First-principles data

PET-OMat-S (machine-learned potential) gives CaAg3 (Pm-3m) a compression modulus of 54 GPa.

DFT-LDA gives an atomically thin sheet of alpha-GeSe (1-layer slab) an ionization potential (IP) of 4.81 eV. In experiments on GeSe (orthorhombic (GeS-type, Pnma)), the ionisation energy is 5.47 eV (photoemission).

DFT (PBE) gives a (001) slab of rock-salt InN (13.9 Å thin film) (remark: doubtful) a near-Fermi-level density of states (DOS, window half-width ≈ 0.2 eV) of 0.049 states/eV per atom.

DFT-LDA gives an atomically thin sheet of CuGaSTe (Pm) (number of layers: 2) (remark: doubtful) a WF of 4.98 eV.

vdW-DF gives a neutral S-on-Se antisite (site 1 of 3) in MgCdSSe (Pmm2) (24-atom cell, from the pure elements) (remark: doubtful: it includes the strain energy of another functional's geometry) an E_f of -0.76 eV.

DFT (PBEsol) predicts that neutral O in an interstitial position in MnB2 (P6/mmm) (cell size N_atoms = 24) has a near-Fermi-level density of states (DOS, window half-width ≈ 0.4 eV) of 0.392 states/eV per atom, a near-EF spin polarization of 2.13 % and a net spin magnetic moment per cell of 0.948 μ_B.

PET-OMAD-S (machine-learned potential) predicts that Zn3CdTe3Se (R3m) has an E_f of -0.44 eV atom⁻¹.

HSE06@PBE gives the (001) surface of rutile GeO2 (P42/mnm) (5.8 Å film) an E_vac − E_CBM of 5.40 eV.